First-principles data

W23TcN48 in C222 by r2SCANh → calculated VBM–CBM gap 0.00 eV
defect chalcopyrite CdIn2Se4 by r2SCAN+rVV10 → calculated VBM–CBM gap 1.40 eV [experiment: band gap 1.3 eV (β, indirect, absorption edge)]
AsTe7S16 in R-3m by HSE06+D3 → calculated VBM–CBM gap 0.00 eV
monoclinic Cu2SiS3 in Cc by an optimally tuned hybrid with spin-orbit coupling → calculated VBM–CBM gap 2.64 eV [experiment: band gap 2.56 eV (powder)]
BaSe3 in P-421m by hybrid DFT (HSE06) → calculated VBM–CBM gap 1.91 eV [experiment: band gap 1.6 eV (powder, optical absorption edge)]
Mg2CdWO6 in R3 by DFT (r2SCAN) → calculated VBM–CBM gap 3.21 eV
Li2Mg2Ag5 in I4/mmm by DFT (r2SCAN) → calculated VBM–CBM gap 0.00 eV
V12RhGe3 in Pmmm by DFT (r2SCAN) → calculated VBM–CBM gap 0.00 eV
La2Pd2In in P4/mbm by DFT (r2SCAN) → calculated VBM–CBM gap 0.00 eV
KLuTe2 in R-3m by hybrid DFT (HSE06) → calculated VBM–CBM gap 2.00 eV
gittinsite (CaZrSi2O7) by an optimally tuned hybrid with spin-orbit coupling → calculated VBM–CBM gap 8.16 eV
CsAgZrTe3 in Cmcm by r2SCAN+rVV10 → calculated VBM–CBM gap 0.00 eV
CaMnO3 in Pnma by r2SCANh → calculated VBM–CBM gap 2.40 eV [experiment: band gap 1.55 eV (onset of optical conductivity)]
SrAg2SiS4 in I222 by hybrid DFT (HSE06) → calculated VBM–CBM gap 1.72 eV [experiment: SrAg2SiS4 (tetragonal, I-42m): band gap 2.08 eV]
ZnSnP4O12 in C2/c by hybrid DFT (HSE06) → calculated VBM–CBM gap 5.26 eV
ZnBeS2 in I-42d by hybrid DFT (HSE06) → calculated VBM–CBM gap 4.15 eV